C12H24Br2FeN24O6 (P-1): calculated and measured properties

### Volume
| source | value | notes |
|---|---|---|
| r²SCAN+rVV10 | 9.84 Å³/atom | calculated |
| measured | 10.51 Å³/atom | 173 K, diffraction |